First-principles data

Formula, Symmetry, System, Method, Remark, Cell volume per atom [Å3/atom], experimental value
CaCdZnSb2, P3m1, -, PBE, -, 28, -
gray Se, -, -0.75% [11-20] uniaxial strain, rev-vdW-DF2, doubtful: it relaxed to a cell whose proportions differ from the given one's by over 8%, 25, unstrained Se (P3221): volume = 27.10 Å³/atom (diffraction)
ideal beta-cristobalite GeO2, Fd-3m, external pressure of 1.5 GPa, rigid-ion Morse (force field), -, 21, GeO2 (P42/mnm) at ambient pressure: volume = 9.26 Å³/atom (diffraction)
NiAs-type MnSe, -, -, PET-OMat-S (machine-learned potential), -, 19, MnSe (P63mc): volume = 24.70 Å³/atom (diffraction)
ZrCoGe2Si2, C2, -, r2SCAN+rVV10, -, 15, -
WHfS3Te, P3m1, external pressure of 1.5 GPa, PBE+D3(BJ), -, 20, -
C54 TiSi2, Fddd, -2% [001] uniaxial strain, PBEsol, -, 14, unstrained TiSi2 (Fddd): volume = 14.14 Å³/atom (diffraction)
Pd12Sn3Sb, Pmm2, -, PBE, -, 16, -
ZrAg, Pm-3m, -, EAM (force field), -, 20, ZrAg (P4/nmm): volume = 19.85 Å³/atom (diffraction)
fluorite-type LuH2, Fm-3m, -, r2SCAN, -, 10, volume = 10.62 Å³/atom (diffraction)
Li2V3NbO8, Cc, -, PBE+U, -, 11, -
NbMoSe3Te, P3m1, ε_biax = -1% in the (0001) plane, r2SCAN+D3(BJ), -, 22, -
Cd2HfTiO6, R3, -, PBEsol, -, 12, -
TaSbO5, I4mm, external pressure of 5 GPa, PBEsol, -, 18, -
AuI, F-43m, -, PBEsol, -, 32, AuI (P42/ncm): volume = 32.48 Å³/atom (diffraction)
GeSi5C6, P3m1, +1.5% [11-20] uniaxial strain, LDA, -, 11, -